Calculations on Ir2AgCuAl2 [P4mm] with r2SCAN meta-GGA yield a volume of 14.1 Å³ per atom. Calculations on Mg2Co2Si3 [C2/m] with DFT (PBEsol) yield a volume of 13.7 Å³ per atom. Calculations on bromoform (CHBr₃) [P6₃] (at 8 GPa) with r2SCAN+D3(BJ) yield a volume of 17.5 Å³ per atom. With PET-OMat-S (machine-learned potential), we obtain for Pt₂Mg₃ [P3̄m1] a volume of 18.8 Å³ per atom. With DFT (PBEsol), we obtain for Sc₄AsTeSe₃ [P1̄] (ordered, space group P1̄, 39% unlike pairs) a volume of 22.5 Å³ per atom. Experimentally, unstrained Ni (Fm-3m) has a volume of 10.94 Å³/atom (293 K, diffraction). Calculations on gamma-nickel (+0.75% uniaxial deformation along [111]) with vdW-DF-cx yield a volume of 10.6 Å³ per atom. With r2SCAN+SOC, we obtain for Pt₈Zr [I4/mmm] a volume of 15.7 Å³ per atom. With DFT (PBEsol), we obtain for CdZn₅Se₄Te₂ [P31m] ((0001) in-plane biaxial strain of +1.6%) a volume of 25.7 Å³ per atom. Calculations on zinc zirconate (ZnZrO₃) [I4/mcm] with MACE-MPA-0 (machine-learned potential) yield a volume of 13.0 Å³ per atom. Calculations on B₂S₂O₉ [C2] with HSE06+D3 yield a volume of 10.8 Å³ per atom. With WC, we obtain for PbHgSeTe [Pmm2] a volume of 37.2 Å³ per atom. Calculations on MnCo2B4 [Immm] with DFT-LDA yield a volume of 7.3 Å³ per atom. With DFT (PBEsol), we obtain for ErMoO4 [I41/amd] a volume of 14.3 Å³ per atom. With r2SCAN meta-GGA, we obtain for RuPd₂Au₆ [Immm] a volume of 16.7 Å³ per atom. Calculations on Sc₂STe₂ [R3̄m] ((0001) in-plane biaxial strain of +0.8%) with rev-vdW-DF2 yield a volume of 25.6 Å³ per atom. Calculations on Ni7Mg [Fm-3m] with EAM (force field) yield a volume of 12.7 Å³ per atom. With DFT (PBEsol), we obtain for MoPt2S4Te2 [C2/m] (remark: doubtful: it relaxed to a cell whose proportions differ from the given one's by over 8%) a volume of 21.2 Å³ per atom. With vdW-DF-cx, we obtain for CdZnS₂ [P4̄m2] ((110) in-plane biaxial strain of -0.8%) a volume of 21.9 Å³ per atom. Calculations on Ta₃Co₄Ag [P3m1] with PET-OMat-S (machine-learned potential) yield a volume of 14.7 Å³ per atom. Calculations on Ti₄Mn₃Ru [Pmmm] with PET-OMat-S (machine-learned potential) yield a volume of 13.7 Å³ per atom. Calculations on Cd₄ZnSe₃STe [C2] (ordered, space group Imm2, 40% unlike pairs) with DFT (PBEsol) (remark: doubtful: it relaxed to a cell whose proportions differ from the given one's by over 8%) yield a volume of 27.3 Å³ per atom. Calculations on Na₂Zn₂AsP [P4̄m2] with r2SCAN meta-GGA yield a volume of 19.5 Å³ per atom. Calculations on B3 magnesium selenide with DFT-LDA yield a volume of 25.3 Å³ per atom. Calculations on AgBi2F8 [C2/m] with DFT (PBEsol) yield a volume of 13.5 Å³ per atom.